Computed values

A 2D sheet of CdSe was studied in HSE06, where its conduction band minimum below the vacuum level equals 4.34 eV. TiGa₃O₆ (space group R3, No. 146) was studied in PBE, where its enthalpy of formation equals -2.02 eV/atom. Within WC, Mg2CdZn3Se6 (space group P3m1) (+0.5% biaxial strain in the (11-20) plane) is found to have an electron effective mass m* of 0.12 m0. Within PBEsol, Ag₄TeO₅ (space group P1̄, No. 2) (ε_biax = +2% in the (010) plane) is found to have a mean atomic volume of 14.1 Å^3/atom. SnGeSi (space group P3m1, No. 156) (+1.2% strain applied along the [0001] axis) was studied in GFN1-xTB (tight binding), where its E_strain equals 1.051 meV per atom and its axial stress under uniaxial loading (tensile positive) equals 1.095 GPa. Within PBE, CrB-type CaSi (space group Cmcm, No. 63) is found to have a D_calc of 2.377 g cm⁻³, a mean nearest-neighbor separation of 2.769 angstrom, a unit-cell parameter a of 4.543 angstrom, a b lattice parameter of 10.75 angstrom, a lattice constant c of 3.900 angstrom and an average nearest-neighbor distance at the 15-coordinate Ca site of 3.474 angstrom. As measured, CaSi (Cmcm) has a density of 2.39 g/cm³ (orthorhombic, 298 K) and a = 4.59, b = 10.795, c = 3.91 Å (diffraction, on the paper's own axes). LaPbAlTiO₆ (space group F4̄3m, No. 216) was studied in B3LYP, where its calculated energy band gap equals 4.19 eV. MoSeTe (space group Pm, No. 6) was studied in PBE+D3(BJ), where its density of states within about 0.4 eV of the Fermi energy equals 0.343 states/eV per atom. Within MACE-MPA-0 (machine-learned potential), ScP (space group P6₃/mmc, No. 194) (in the unit cell of TiP) is found to have a lowest zone-center optical phonon frequency (negative if imaginary) of 148.7 cm-1. Within PBEsol, TiVSiGe (space group Pm) (+0.8% biaxial strain in the (010) plane) is found to have a mean atomic volume of 14.2 Å^3/atom. Within GFN1-xTB (tight binding), GeSi2N4 (space group Pm) (+1.5% uniaxial strain along [100], other dimensions held) is found to have a calculated smallest valence-to-conduction band gap at the same k-point of 3.925 eV. BiSb (space group P2₁/m, No. 11) was studied in PBE, where its unit-cell parameter a equals 4.772 angstrom, its b lattice parameter equals 4.476 angstrom, its lattice constant c equals 6.538 angstrom, its D_calc equals 7.894 g cm⁻³, its mean nearest-neighbor separation equals 2.994 angstrom and its angle between the a and c axes of the conventional cell equals 94.88 °. Experimentally, BiSb (R-3m) has a density of 8.392 g/cm³ (284.15 K, specific gravity of Bi-Sb alloy). ordered FeSn₀.₅Si₀.₅ (space group P6̄m2, No. 187) (at a pressure of 6 GPa) was studied in PBEsol, where its net magnetic moment μ equals 0.53 μ_B/atom. Within PBE, Ti₂NbHfSi₄ (space group Pmmm, No. 47) is found to have a D_calc of 6.318 g cm⁻³, a mean nearest-neighbor separation of 2.608 angstrom, a unit-cell parameter a of 3.657 angstrom, a b lattice parameter of 4.542 angstrom, a lattice constant c of 7.587 angstrom and an average nearest-neighbor distance at the 12-coordinate Hf site of 2.871 angstrom. Within HSE06@PBE, ordered Ga₁.₅Al₀.₅O₃ (space group Cm, No. 8) (-2.4% (100) biaxial strain, out-of-plane dimension fixed) is found to have a calculated energy band gap of 4.64 eV. In the lab, Ga1.5Al0.5O3 (alloy, monoclinic beta, C2/m) shows a band gap of 5.15 eV (film, XPS energy loss onset). chalcopyrite ZnSiAs2 (space group I-42d) was studied in PBEsol, where its unit-cell parameter a equals 5.594 angstrom, its lattice constant c equals 10.93 angstrom, its D_calc equals 4.725 g cm⁻³, its mean nearest-neighbor separation equals 2.387 angstrom, its shortest Zn–neighbor distance in the first coordination shell equals 2.438 angstrom and its longest center-to-vertex distance in the Zn coordination polyhedron equals 2.438 angstrom. When it is measured, a = 5.606, c = 10.886 Å (chalcopyrite, 298 K) and the density is 4.69 g/cm³ (298 K, pycnometry). TiOS (space group P3m1) was studied in vdW-DF, where its mean atomic volume equals 16.6 Å^3/atom. Within PBE, Ag₂NiSn (space group Fm3̄m, No. 225) is found to have a calculated energy band gap of 0.00 eV. Within SevenNet-l3i5 (machine-learned potential), AgInAsI (space group R3m, No. 160) is found to have a lowest zone-center optical phonon frequency (negative if imaginary) of 24.15 cm-1. FeCS₃ (space group R3̄c, No. 167) was studied in revTPSS (remark: doubtful: it includes the strain energy of another functional's geometry), where its enthalpy of formation equals 0.07 eV/atom. InCuO (space group C2/c, No. 15) (at a pressure of 8 GPa) was studied in r2SCAN, where its mean atomic volume equals 15.7 Å^3/atom. Within r2SCAN, Y₄AgHg₂Cd (space group R3̄m, No. 166) (in the unit cell of Y₄AgHg₂In) is found to have a mean nearest-neighbor separation of 3.170 angstrom and an average nearest-neighbor distance at the 14-coordinate Cd site of 3.422 angstrom. Within PET-MAD-S 1.6 (machine-learned potential), Ge-III is found to have a polycrystalline transverse sound velocity of 2.701 km/s and a θD from elastic constants of 322.6 K. In experiments on Ge (Fd-3m), the transverse speed of sound is 3.1 km/s (293 K). In experiments on Ge (phase not stated), the Debye temperature is 374 K (listed as high-temperature value). MnFePtCo (space group Pmmm) was studied in WC, where its net magnetic moment μ equals 2.15 μ_B/atom.